DFT results

* PbSiGe2 (P-4m2, #115), -1.2% axial strain in the [100] direction: DFT-LDA (remark: doubtful) density of states N(E) averaged over approximately E_F ± 0.2 eV 0.053 states/eV per atom
* HfGeO4 (P-4m2, #115), using the HfTiO4 cell parameters: HSE06 hybrid DFT computed lowest direct band-gap energy E_dir 2.320 eV
* rhombohedral graphite (C), starting from the C2/m structure: GFN1-xTB (tight binding) VRH shear modulus G 110.1 GPa, E_Hill 274.4 GPa, total-energy difference E − E_P63/mmc -0.01 meV per atom, Poisson's ratio from the Hill-averaged bulk and shear moduli 0.246; vs measured: C (diamond, Fd-3m): shear modulus 532.6 GPa (single crystal, GHz-ultrasonic interferometry), Young's modulus 1141 GPa, Poisson's ratio 0.07 (298 K)
* SiC2 (P-3m1, #164), (0001) in-plane biaxial strain of +1%: GGA-PBEsol lattice parameter along the a axis 2.943 angstrom, c lattice constant 7.405 angstrom, mass per unit volume 3.115 g/cm3, mean nearest-neighbor separation 1.635 angstrom, minimum first-shell distance around Si 1.842 angstrom, distance from silicon to the furthest atom in its first coordination sphere 1.842 angstrom
* NbPbSi2Ge4 (Pm): GGA-PBE mass per unit volume 6.033 g/cm3, mean nearest-neighbor separation 2.525 angstrom, lattice parameter along the a axis 8.304 angstrom, b 3.867 angstrom, c lattice constant 11.57 angstrom, angle between the a and c axes of the conventional cell 106.6 degrees
* Ca2CuS3 (P-6, #174): GGA-PBE formation enthalpy -1.1 eV/atom
* Sc2TiN2O2 (P-6m2): MACE-MPA-0 (machine-learned potential) lowest ω_opt(Γ) (< 0 if imaginary) -159.2 cm-1
* K3Sr (Pm-3m): r2SCAN meta-GGA mass per unit volume 1.207 g/cm3, mean nearest-neighbor separation 4.637 angstrom, lattice parameter along the a axis 6.557 angstrom, average K-site bond length (12 nearest neighbors) 4.637 angstrom
* Ta3CN2 (Amm2, #38), +2.4% axial strain in the [100] direction: GGA-PBE (remark: doubtful: the average over energy may be far from the value at the Fermi level itself, and can even change the other way) density of states N(E) averaged over approximately E_F ± 0.2 eV 0.229 states/eV per atom
* Li2Mg2CO (R3m, #160): MACE-MPA-0+D3(BJ) (machine-learned potential) formation enthalpy -0.8 eV/atom
* KInTe2 (I4/mcm, #140), using the TlInTe2 cell parameters: GGA-PBEsol (remark: without LO-TO splitting) top zone-centre optical mode 190 cm-1
* Ge2InSbTe5 (P3m1, #156), +1.6% axial strain in the [1-100] direction: rev-vdW-DF2 mean atomic volume 31 Å3/atom
* Mg14AlBi (P-6m2, #187): PET-MAD-S 1.6 (machine-learned potential) formation enthalpy 0.0 eV/atom
* Tl2MgZnH6 (Fm-3m, #225): WC (remark: doubtful) harmonic average of the effective mass of holes over crystal directions 0.492 m0
* hcp Ni (P63/mmc), +3% biaxial strain in the (0001) plane: GGA-PBEsol mean atomic volume 11 Å3/atom; vs measured: unstrained Ni (Fm-3m): volume 10.94 Å³/atom (293 K, diffraction)
* Pd2GeBi (Cm, #8), +1% axial strain in the [100] direction: GGA-PBE lattice parameter along the a axis 7.124 angstrom, b 8.479 angstrom, c lattice constant 5.419 angstrom, mass per unit volume 10.55 g/cm3, mean nearest-neighbor separation 2.711 angstrom, minimum first-shell distance around Ge 2.633 angstrom
* Pb2CdSeTe2 (I4mm): PET-MAD-S 1.6 (machine-learned potential) (remark: without LO-TO splitting) top zone-centre optical mode 126 cm-1
* Ru3NiCuAl3 (Amm2, #38), (001) in-plane biaxial strain of -0.5%: GGA-PBE mean atomic volume 13 Å3/atom
* K2V5O13 (I4mm, #107): PBE+U lattice parameter along the a axis 7.945 angstrom, c lattice constant 11.05 angstrom
* ZrTiSn2S8, 2D sheet, in-plane strain: -3%, biaxial: HSE06 hybrid DFT computed lowest direct band-gap energy E_dir 0.784 eV
* V3GaO6 (R3): MACE-MPA-0 (machine-learned potential) (remark: doubtful) mean atomic volume 23 Å3/atom
* PbGe3Si2N8 (Pm, #6), -3.6% axial strain in the [010] direction: GGA-PBE CBM effective mass 0.34 m0
* Au3CdSn (P3m1, #156): DFT-LDA mean atomic volume 20 Å3/atom
* Zr3N2O3 (Cmc21), -1% biaxial strain in the (100) plane: MACE-MPA-0 (machine-learned potential) E_strained − E_unstrained 2.132 meV per atom, average in-plane normal stress (+ tensile, − compressive) -2.343 GPa